Simulation summary

rhombohedral Li2 Nb1 O6 Sb1 (space group R3̄), -0.75% uniaxial deformation along [0001] / MACE-MPA-0 (machine-learned potential) (remark: without LO-TO splitting) / highest optical phonon frequency at Γ: 806 cm-1
orthorhombic boron phosphide (space group Fmm2) / rVV10 (remark: without LO-TO splitting) / highest optical phonon frequency at Γ: 951 cm-1; vs experiment: BP (zinc blende, F-43m): highest zone-centre phonon = 794 cm⁻¹ (300 K, Raman scattering)
cubic Cl6 K1 Li1 Nb1 (space group F4̄3m) / SevenNet-l3i5 (machine-learned potential) (remark: without LO-TO splitting) / highest optical phonon frequency at Γ: 331 cm-1
trigonal In2 S1 Se1 (space group P3̄m1), under biaxial strain of -4.5% in the (0001) plane, other dimensions fixed / PET-OMAD-S+D3(BJ) (machine-learned potential) (remark: without LO-TO splitting) / highest optical phonon frequency at Γ: 321 cm-1